Simulation summary

GaAlO3 in R-3
functional: HSE06+BSE
real part of the complex refractive index at 589 nm with excitonic effects: 1.969

InAlSb2 in C222
functional: DFT (r2SCAN)
ρ: 6.258 g/cc
⟨d_NN⟩: 2.878 Å
a-axis length: 3.173 Å
b lattice parameter: 7.921 Å
c-axis lattice parameter: 8.135 Å
⟨d_NN⟩ (Al site, 6-fold coordination): 2.928 Å

Au3InSnBi in R3, +3.6% shear, axes [11-20] and [1-100]
functional: DFT (r2SCAN)
remark: without LO-TO splitting
maximum zone-center phonon frequency (no LO-TO splitting): 147 cm^-1

V2PtC in R3m
functional: PET-OMat-S (machine-learned potential)
remark: without LO-TO splitting
maximum zone-center phonon frequency (no LO-TO splitting): 718 cm^-1

PdTe2 in P-3m1
functional: DFT (PBEsol)
remark: without LO-TO splitting
maximum zone-center phonon frequency (no LO-TO splitting): 185 cm^-1

Ir3PtCu4 in P4/mmm, in the unit cell of Ir3PtAl4
functional: DFT (r2SCAN)
⟨d_NN⟩: 2.608 Å
mean first-shell distance at the Cu site: 2.769 Å

wurtzite ZnTe in P6_3mc, +2.25% shear, axes [0001] and [1-100]
functional: DFT (PBEsol)
remark: without LO-TO splitting
maximum zone-center phonon frequency (no LO-TO splitting): 184 cm^-1
measured: unstrained ZnTe (zinc blende, F-43m): highest zone-centre phonon = 177 cm⁻¹ (single crystal, 300 K, off-resonance Raman)

NbSe in P-6m2
functional: OFR2
average volume per atom: 17.6 Å³/atom

La4Ni3PtBi4 in P-43m
functional: HISS+SOC
average volume per atom: 25.5 Å³/atom

MgCdSeTe in I212121
functional: hybrid DFT (HSE06)
theoretical electronic band gap: 2.15 eV

ErAlO3 in R-3c
functional: PBEsol+U+D4
directionally averaged hole effective mass (harmonic mean): 0.883 mₑ
largest local magnetic moment (spin contribution): 2.955 μB

Zr2NbSi2 in P4/mbm
functional: mBEEF
enthalpy of formation: -0.85 eV per atom

SnBi4Se7 in P-3m1
functional: HISS
theoretical E_g^dir: 0.872 eV

rhombohedral GeTe
functional: DFT (PBEsol)
remark: doubtful
theoretical electronic band gap: 0.54 eV
measured: optical gap = 0.8 eV (crystalline, approximate absorption edge, probably Burstein-shifted above the true gap)

Cs2Ge2O3 in R-3m
functional: MACE-MPA-0 (machine-learned potential)
enthalpy of formation: -1.50 eV per atom

K2NaLiTeSe in I2_12_12_1
functional: PET-OMat-S (machine-learned potential)
B_0: 19 GPa

V2TaNbN4 in P3m1
functional: SevenNet-l3i5 (machine-learned potential)
enthalpy of formation: -0.89 eV per atom

AgGaZn5 in P4/mmm
functional: DFT (PBEsol)
remark: without LO-TO splitting
maximum zone-center phonon frequency (no LO-TO splitting): 190 cm^-1

HfRhPt in Imm2
functional: hybrid DFT (HSE06)
remark: doubtful: it relaxed to a cell whose proportions differ from the given one's by over 8%
theoretical electronic band gap: 0.00 eV

Al5P3As2 in I-4m2
functional: DFT (PBEsol)
B_0: 81 GPa

B3 BeS, +2% [110] uniaxial strain
functional: DFT (LDA)
strain energy per atom: 2.775 meV per atom
σ_uniaxial (tensile > 0): 3.333 GPa

Hf2Ru3Sn in P-3m1
functional: hybrid DFT (HSE06)
remark: doubtful
average electron effective mass: 0.40 mₑ

Rb2Na2TiTe4 in C222
functional: DFT (r2SCAN)
average volume per atom: 41.5 Å³/atom

Sr2AuZn in R3m
functional: hybrid DFT (HSE06)
wavenumber of the lowest-lying optical phonon at the Brillouin zone centre (negative if imaginary): 68.62 cm^-1

CdZn2S2Se in C222
functional: DFT (LDA)
theoretical electronic band gap: 0.59 eV

CrMn2Ni in P4/mmm, -0.75% [100] uniaxial strain
functional: optB88-vdW
remark: doubtful
net magnetic moment μ: 1.18 μ_B/atom

Ti2C in P-3m1
functional: r2SCAN+SOC
density of states N(E) averaged over approximately E_F ± 0.4 eV: 0.777 states/eV per atom

KTlI2 in R3m
functional: WC
average volume per atom: 41.5 Å³/atom

CuPtF6 in R-3, +2% strain along the [0001] axis, no transverse cell relaxation
functional: hybrid DFT (HSE06)
net magnetic moment μ: 0.12 μ_B/atom

GaAlP2 in R3m, -0.75% biaxial strain in the (0001) plane
functional: N12
strain energy per atom: 1.575 meV per atom
avg. in-plane stress (+ = tension): -1.573 GPa

PdAl2Se4 in I-42m
functional: DFT (PBEsol)
density of states N(E) averaged over approximately E_F ± 0.2 eV: 0.581 states/eV per atom

ScAu4 in C2/m
functional: DFT (r2SCAN)
density of states N(E) averaged over approximately E_F ± 0.4 eV: 0.262 states/eV per atom
highest zone-center phonon frequency of the computed cell: 225.3 cm^-1